DFT results

cubic Br<sub>6</sub>Cs<sub>2</sub>MgMn (Fm-3m, No. 225) was studied in r²SCAN+rVV10, where its maximum local moment m<sub>max</sub> equals 4.49 Bohr magnetons, its μ_0M_s equals 0.00 T and its FM stabilisation energy against the most favourable competing order equals -6 meV per magnetic atom. Within r²SCAN, ScBe3AgS5 (P3m1) is found to have a calculated electronic band gap of 1.49 eV. trigonal CHf<sub>5</sub>Ti<sub>2</sub> (P-3m1, No. 164) was studied in r²SCAN, where its mean atomic volume equals 18.9 Å³/atom. rhombohedral BiCrF<sub>6</sub> (R-3, No. 148) was studied in r²SCAN+U (remark: the magnetic order is undecided), where its maximum local moment m<sub>max</sub> equals 2.39 Bohr magnetons, its μ_0M_s equals 0.39 T and its FM stabilisation energy against the most favourable competing order equals 0.0 meV per magnetic atom. orthorhombic Cu<sub>2</sub>Rb<sub>2</sub>Se<sub>4</sub>Si (C222, No. 21) was studied in r²SCAN+rVV10, where its calculated direct band gap equals 1.57 eV. Within r²SCAN+rVV10, NaCaTa2O6 (Cmmm) is found to have a minimum plasma frequency over polarization directions of 3.54 eV, a total solar absorptance of a smooth, flat surface of 50 %, a −ε′/ε″ (633 nm) of 0.00 and an optical reflectivity at a wavelength of 633 nm of 25 %. Within GGA-PBE, cubic Bi<sub>3</sub>Te<sub>4</sub>Y (Pm-3m, No. 221) is found to have a magnetic moment of 0.00 μ_B/atom. tetragonal Br<sub>5</sub>Cs<sub>2</sub>NbO (I4mm, No. 107) was studied in G0W0 from r²SCAN (with r²SCAN's spin-orbit coupling added), where its minimum vertical band gap from one-shot GW with spin-orbit coupling equals 3.57 eV and its calculated E<sub>g</sub>,dir − E<sub>g</sub> (G0W0+SOC) equals 0.06 eV. Within r²SCAN, La2Hf3O9 (Pmc21) is found to have an electronic dielectric constant of 4.29, a lowest zone-center optical phonon frequency of 41 cm-1, a highest Γ-point phonon frequency including LO–TO splitting of 828 cm-1 and an average frequency of the IR-active modes of 68 cm-1. Within r²SCAN, tetragonal N<sub>2</sub>TiZn (I-42d, No. 122) is found to have a heat of formation of -1.05 eV atom⁻¹. Within HSE06+D3, monoclinic Bi<sub>2</sub>I<sub>5</sub>LaTe<sub>2</sub> (P2<sub>1</sub>/m, No. 11) is found to have a mean atomic volume of 37.7 Å³/atom. monoclinic Cl<sub>3</sub>SeZr (P2/c, No. 13) was studied in r²SCAN+D4, where its heat of formation equals -1.81 eV atom⁻¹. cubic AsCa<sub>3</sub>Cl<sub>3</sub> (Pm-3m, No. 221) was studied in HSE, where its calculated electronic band gap equals 2.72 eV. monoclinic B<sub>3</sub>Cd<sub>5</sub>FO<sub>9</sub> (Cm, No. 8) was studied in r²SCAN, where its calculated electronic band gap equals 2.26 eV. NaTiTaS4 (P2/m) (wavelength: 633, thickness: 10) was studied in PBEsol, for the best-conducting or the mean polarisation, where its energy ħω_pl of the lowest plasma resonance (highest-conductivity or mean polarisation) equals 19.53 eV. Within r²SCAN, orthorhombic CaGe (Cmcm, No. 63) is found to have a bandwidth of hyperbolic dispersion of 0.01 eV, a chroma √(a*² + b*²) of 7, a CIELAB lightness of 71, an a* (redness/greenness) of -7, a b* of -2 and a minimum plasma frequency over polarization directions of 2.07 eV. Experiment gives PbMoO4 (wulfenite, I41/a) a density of 6.8 g/cm³ (given as specific gravity). Within r²SCAN, PbMoO4 (I41/amd) is found to have a ρ of 5.93 g/cm³, a decomposition energy ΔE<sub>d</sub> (compound minus competing phases) of 42 meV atom⁻¹ and a cohesive energy (E<sub>coh</sub>) of 5.23 eV atom⁻¹. Measurements on InGaS3 (P61) find a band gap of 2.73 eV (imaging spectroscopic ellipsometry). Within HSE06+D3, InGaS3 (Ama2) is found to have a calculated electronic band gap of 2.66 eV. rhombohedral FLi<sub>2</sub>Pt (R-3m, No. 166) was studied in r²SCAN, where its ρ equals 8.72 g/cm³, its decomposition energy ΔE<sub>d</sub> (compound minus competing phases) equals 47 meV atom⁻¹ and its DOS at the Fermi level equals 0.14 per eV per atom. hexagonal InNbS<sub>2</sub> (P-6m2, No. 187) was studied in GGA-PBEsol, where its electron-phonon resistivity at 300 K along the direction of highest conductivity equals 51.05 μΩ-cm, its ρ<sub>max</sub>/ρ<sub>min</sub> over crystal directions equals 1.14, its ρ<sub>ph</sub>(77 K) from Ziman's resistivity formula equals 10.62 μΩ-cm, its temperature coefficient of the phonon-limited resistivity at 300 K equals 0.36 % per K, its τ<sub>Drude</sub>(300 K) equals 10.4 fs and its ħω_p (PBEsol) equals 2.90 eV. monoclinic CoPdTe<sub>4</sub> (C2/m, No. 12) was studied in r²SCAN+rVV10, where its largest principal value of the plasma frequency tensor equals 4.76 eV. Na2HfF6 (P-31m) (gap: own, wavelength: 589, thickness: 500) was studied in r²SCAN, where its refractive-index anisotropy at 589 nm equals 0.004 and its Abbe value equals 70.5. Within GGA-PBE, CsCl-type BeCo is found to have a heat of formation of -0.30 eV atom⁻¹. Within DFT-LDA, ScRu2In (Fm-3m) is found to have a heat of formation of -0.26 eV atom⁻¹.